DFT results

Formula, Symmetry, System, Theory, Remark, Result, lab value
tetragonal Ta2Nb2Ru, I4/mmm, -, r²SCAN+rVV10, -, average volume per atom 16.8 Å^3/atom, -
tetragonal Au2CuSbSe4, I-42m, under 0.5 GPa, r²SCAN, without LO-TO splitting, maximum zone-center phonon frequency (no LO-TO splitting) 188 cm⁻¹, -
tetragonal NiCu2Al, I4/mmm, -, GGA-PBEsol, -, calculated energy gap 0.00 eV, -
tetragonal Ti2Ir2BiSb, P-4m2, with the lattice vectors of Hf2Ir2BiSb, GGA-PBEsol, without LO-TO splitting, maximum zone-center phonon frequency (no LO-TO splitting) 235 cm⁻¹, -
trigonal SbS, P-3m1, "+2.25% shear, axes [11-20] and [0001]", vdW-DF-C09, -, strain energy 1.440 meV per atom; shear stress 0.840 GPa, -
LaYGaGe, C2, -, HSEsol+SOC, -, calculated energy gap 0.00 eV, -
monoclinic Sr3Ca3GeO8, C2/m, -3% equibiaxial strain in (001), r²SCAN, -, a 9.411 Å; b-axis length 9.429 Å; c 6.773 Å; mass per unit volume 4.395 g cm⁻³; mean nearest-neighbour distance 2.168 Å; min. Ca–1NN distance 2.298 Å, -
orthorhombic Au2POF5, Imm2, with the lattice vectors of Ag2POF5, GGA-PBEsol, doubtful, average distance from the Au site to its first coordination shell 2.070 Å, -
hexagonal Cu3O, P6322, with the lattice vectors of Cu3N, GGA-PBEsol, -, density of states within about 0.2 eV of the Fermi energy 0.198 states/eV per atom, -
orthorhombic Ca4SeS2Te, Pmmm, -, BEEF-vdW, -, average volume per atom 27.1 Å^3/atom, -
HfZr3CN3, P3m1, -, GGA-PBEsol, -, lowest zone-center optical phonon frequency (negative if imaginary) 101.7 cm⁻¹; basal-plane ρ_e-ph at 300 K 29.79 μΩ cm; phonon contribution to the c-axis resistivity at 300 K 11.68 μΩ cm; dimensionless electron–phonon coupling λ_el-ph 0.404; electron mean free path at 300 K 7.989 nm, -
tetragonal AgZnGaAl2, I4mm, -, PBEsol+D3, -, density of states within about 0.2 eV of the Fermi energy 0.264 states/eV per atom, -
hexagonal CaCdNH, P63mc, -, SevenNet-0 (machine-learned potential), -, B_0 52 GPa, -
LaScO3, P-6m2, on the lattice of LaYO3, HSE, -, calculated energy gap 2.84 eV, unstrained LaScO3 (Pnma): band gap = 6.0 eV (onset of optical conductivity)
monoclinic Cs4Cu4Te3Se, Cm, -3% uniaxial strain parallel to [100], PET-OMAD-S (machine-learned potential), -, strain energy 1.725 meV per atom; uniaxial stress (tension positive) -0.454 GPa, -
tetragonal magnesium dicarbide, P42/mnm, -, r²SCAN+rVV10, -, formation enthalpy 0.26 eV/atom, "formation enthalpy = 21 kcal/mol, or 0.304 eV/atom (298 K)"
orthorhombic chromium tetraboride, Immm, +0.8% uniaxial strain parallel to [100], MACE-MPA-0 (machine-learned potential), without LO-TO splitting, maximum zone-center phonon frequency (no LO-TO splitting) 876 cm⁻¹, -
monoclinic TaTiSi4, C2/m, -, GGA-PBEsol, -, formation enthalpy -0.49 eV/atom, -
triclinic Mg5CdS2Se2Te2, P1, -, r²SCAN, -, average volume per atom 27.6 Å^3/atom, -
orthorhombic Hf5Au, Cmmm, -, r²SCAN, -, average volume per atom 21.1 Å^3/atom, -
monoclinic Ba2Cu3AgO4, C2/m, under 3 GPa, r²SCAN, -, lowest zone-center optical phonon frequency (negative if imaginary) 21.97 cm⁻¹, -
orthorhombic Pb2Ge3C, Imm2, -, DFT-LDA, without LO-TO splitting, maximum zone-center phonon frequency (no LO-TO splitting) 622 cm⁻¹, -
monoclinic Ca6Se3O2, C2/m, +1% biaxial (001) strain at constant perpendicular cell length, GGA-PBEsol, -, strain energy 1.762 meV per atom; avg. in-plane stress (+ = tension) 1.255 GPa, -
rhombohedral In3AlSbAs3, R3m, -, GGA-PBEsol, -, shear modulus (VRH average) 26.97 GPa; E_VRH 69.54 GPa; C11 96.59 GPa; C12 37.19 GPa; C13 31.06 GPa; C33 102.8 GPa, -